Q: What does r2SCAN meta-GGA give for Sr2AuAg3Al4 (P-4m2)?
A: The N(E) within ~0.4 eV of EF is 0.457 states/eV per atom.

Q: What does rMS-RPBEl give for Ta3Ti2VC6 (P-1)?
A: The N(E) within ~0.4 eV of EF is 0.346 states/eV per atom.

Task: estimate the AM05 result for the neutral sulfur vacancy in Sc4InS2 (Cmcm) (28 atoms per supercell).
Answer: N(E) within ~0.4 eV of EF 0.705 states/eV per atom

Task: estimate the r2SCAN meta-GGA result for tungsten incorporated on the titanium sublattice (site 1 of 3) in Ti5C3Si2 MAX phase (site fraction 1/20).
Answer: N(E) within ~0.4 eV of EF 0.348 states/eV per atom

Task: estimate the HISS result for Zr6Sn2O (P4/mnc).
Answer: N(E) within ~0.4 eV of EF 0.457 states/eV per atom

Task: estimate the SOGGA result for molybdenum incorporated on the niobium sublattice in WC-type niobium nitride (doped with 25% molybdenum).
Answer: N(E) within ~0.4 eV of EF 0.264 states/eV per atom

Task: estimate the r2SCAN meta-GGA result for tungsten incorporated on the tantalum sublattice (next to 2 Nb, 8 Ta and 4 V) in Ta3NbV (C2/m) (doped with 16.7% tungsten).
Answer: N(E) within ~0.4 eV of EF 1.255 states/eV per atom

Q: What does HISS give for the neutral germanium vacancy (site 5 of 7) in ordered Sn0.125Ge0.875 (Imm2) (32 atoms per supercell)?
A: The N(E) within ~0.4 eV of EF is 0.125 states/eV per atom.

Q: What does optB88-vdW give for Rh5Co7 (P3m1)?
A: The N(E) within ~0.4 eV of EF is 1.295 states/eV per atom, the spin polarization P close to the Fermi level is -6.95 % and the max. atomic spin moment ms is 1.712 μB.

Task: estimate the DFT (PBEsol) result for FeCo4Pd3Pt2 (Pmmm).
Answer: N(E) within ~0.4 eV of EF 1.119 states/eV per atom, spin polarization P close to the Fermi level -62.83 %, max. atomic spin moment ms 2.953 μB and energy relative to the composition-weighted average of FeCo4Pt5 and FeCo4Pd5 in their Pmmm forms -5.012 meV atom⁻¹

As measured, Fe3Pt (Pm-3m) has an ordered moment of 2.7 μB (for Fe).
Q: What does mBEEF give for L12 Fe3Pt (Pm-3m)?
A: The N(E) within ~0.4 eV of EF is 0.890 states/eV per atom, the spin polarization P close to the Fermi level is -75.93 % and the max. atomic spin moment ms is 3.036 μB.

Q: What does HSEsol give for Ni substituting for Rh in Mg4IrRhSn2 (P-6m2) (1 in 4)?
A: The N(E) within ~0.4 eV of EF is 0.255 states/eV per atom.

Task: estimate the DFT (PBEsol) result for magnesium incorporated on the manganese sublattice in MoMnCo2 (P4/mmm) (site fraction 1/8).
Answer: N(E) within ~0.4 eV of EF 0.915 states/eV per atom, spin polarization P close to the Fermi level -2.17 %, total magnetic moment per cell 6.07 μB and max. atomic spin moment ms 1.320 μB

Task: estimate the DFT-LDA result for ruthenium dioxide (RuO2) (Pa-3).
Answer: N(E) within ~0.4 eV of EF 0.547 states/eV per atom

Task: estimate the HSE06 hybrid DFT result for zinc incorporated on the aluminum sublattice (site 1 of 2) in Sc9Al3O2 (P-3m1) (site fraction 1/6).
Answer: N(E) within ~0.4 eV of EF 0.720 states/eV per atom

Q: What does r2SCAN meta-GGA give for ordered CaGa2Sn0.5Ge0.5 (Cmmm)?
A: The N(E) within ~0.4 eV of EF is 0.409 states/eV per atom and the energy relative to the composition-weighted average of CaGa2Sn and CaGa2Ge in their P4/mmm forms is 5.790 meV atom⁻¹.

Q: What does HSE12 give for the neutral nickel vacancy (site 1 of 3) in TaRhNi2 (Amm2) (32 atoms per supercell)?
A: The N(E) within ~0.4 eV of EF is 0.225 states/eV per atom.

Task: estimate the HSE06 hybrid DFT result for neutral cobalt on the iron site in BaFeCoP2 (I-4m2) (25 atoms per supercell).
Answer: N(E) within ~0.4 eV of EF 0.322 states/eV per atom

Task: estimate the DFT (PBEsol) result for W2CoNi4Cu (P4/mmm).
Answer: N(E) within ~0.4 eV of EF 1.567 states/eV per atom

Q: What does DFT (PBEsol) give for Au substituting for Zn (site 2 of 3) in BaZn5 (Cmcm) (1 in 20)?
A: The N(E) within ~0.4 eV of EF is 0.414 states/eV per atom.

Task: estimate the rSCAN result for Ti3Ru2NiGa2Al (Amm2).
Answer: N(E) within ~0.4 eV of EF 0.615 states/eV per atom

Task: estimate the DFT (PBEsol) result for tungsten incorporated on the scandium sublattice in ScCuGa2 (P4/mmm) (site fraction 1/8).
Answer: N(E) within ~0.4 eV of EF 0.443 states/eV per atom

Task: estimate the r2SCAN meta-GGA result for Pd5Pt3Zn3 (Cm).
Answer: N(E) within ~0.4 eV of EF 0.791 states/eV per atom and energy relative to the composition-weighted average of Pd8Zn3 and Pt8Zn3 in their C2/m forms -3.507 meV atom⁻¹

Task: estimate the DFT (PBEsol) result for VRuCoGa (P4mm).
Answer: N(E) within ~0.4 eV of EF 0.885 states/eV per atom, spin polarization P close to the Fermi level 24.02 % and max. atomic spin moment ms 0.631 μB

Q: What does DFT (PBEsol) give for niobium incorporated on the yttrium sublattice in yttrium hexaboride (YB6) (Pm-3m) (site fraction 1/8)?
A: The N(E) within ~0.4 eV of EF is 0.138 states/eV per atom.

Q: What does r2SCAN+rVV10 give for Y2RuNi3P4 (P-4m2)?
A: The N(E) within ~0.4 eV of EF is 0.425 states/eV per atom.

Task: estimate the DFT (PBEsol) result for a neutral Ga-on-Te antisite in Y4GaTeSe2 (P2/m) (32-atom cell).
Answer: N(E) within ~0.4 eV of EF 0.407 states/eV per atom

Task: estimate the r2SCAN+SOC result for the neutral vanadium vacancy (site 2 of 4) in ordered V3W0.5Mo0.5 (Amm2) (32 atoms per supercell).
Answer: N(E) within ~0.4 eV of EF 1.242 states/eV per atom

Q: What does DFT (PBEsol) give for a neutral Cu-on-Sn antisite in Pd2CuSn (P4/mmm) (32-atom cell) (remark: doubtful: the average over energy may be far from the value at the Fermi level itself, and can even change the other way)?
A: The N(E) within ~0.4 eV of EF is 0.336 states/eV per atom.

Q: What does optB88-vdW give for molybdenum incorporated on the niobium sublattice (site 3 of 5) in Nb14VSn (P4/mmm) (site fraction 1/28)?
A: The N(E) within ~0.4 eV of EF is 1.130 states/eV per atom.

Q: What does r2SCAN-L give for HfTi6Sn4 (R-3m)?
A: The N(E) within ~0.4 eV of EF is 1.036 states/eV per atom.

Task: estimate the MS-B86bl result for LaPd3In2 (P6_3/mmc).
Answer: N(E) within ~0.4 eV of EF 0.531 states/eV per atom